Simulation summary

1. SiC [P6₃/mmc]: vdW-DF2 volume 16.1 A^3/atom [measured: SiC (R3m): volume = 10.36 Å³/atom (diffraction)]
2. Ru5Pt3Ag2 [Cmmm]: PET-OMat-S (machine-learned potential) volume 15.0 A^3/atom